DFT results

According to DFT-LDA, cubic TlCaCl$_{3}$ (Pm$\bar{3}$m, No. 221) has a lowest optical phonon at the zone centre (negative if imaginary) of -53.36 cm⁻¹. According to DFT (PBEsol), monoclinic SnGe$_{3}$O$_{8}$ (C2/m, No. 12) (-1% strain applied along the [001] axis) has a hole mass (harmonic mean over directions) of 1.295 m_e. At the PET-OMat-S (machine-learned potential) level, rock-salt InN (Fm-3m) (on the lattice of ScN) (remark: without LO-TO splitting) shows a highest zone-center phonon frequency of 359 cm⁻¹. Experiment gives InN (F-43m) a highest zone-centre phonon of 457 cm⁻¹ (film, Raman scattering). According to DFT (PBEsol), HfZrC2 (R-3m) (-1.5% biaxial strain in the (0001) plane, other dimensions held) has a density of states within about 0.2 eV of the Fermi level of 0.146 states/eV per atom, an energy relative to the unstrained cell of 11.03 meV/atom and a mean in-plane stress, positive in tension of -9.606 GPa. According to PET-OMat-S+D3(BJ) (machine-learned potential), monoclinic MgHgCl$_{2}$Br$_{2}$ (Cm, No. 8) has a bulk modulus of 20 GPa. At the DFT (PBE) level, AgSb2 (P21/c) shows a calculated band gap of 0.30 eV. At the DFT-LDA level, tetragonal Pb$_{2}$SnSe$_{3}$ (I4/mmm, No. 139) (at 1 GPa) shows a volume of 27.1 Å³ per atom. According to DFT (PBE), tetragonal TmFe4Ge2 (P4_2/mnm, tetragonal) has a lattice constant a of 7.165 Å and a lattice constant c of 3.810 Å. At the r2SCAN meta-GGA level, tetragonal Ba$_{2}$TiSnO$_{6}$ (P4/mmm, No. 123) ((110) plane strained biaxially by -2%) shows a calculated band gap of 3.11 eV. According to LDA (VWN), rhombohedral NiSnI6 (R3, rhombohedral) has a net magnetic moment of 0.25 μB per atom. According to LAK, B11 TiAg has a volume of 18.0 Å³ per atom. When TiAg (P4/mmm) is measured, the volume is 17.17 Å³/atom (diffraction). At the mBJ level, scheelite SrWO$_{4}$ (ε = +3.6% along [001], all other strain components zero) (remark: doubtful) shows a mean electron effective mass of 4.12 electron masses.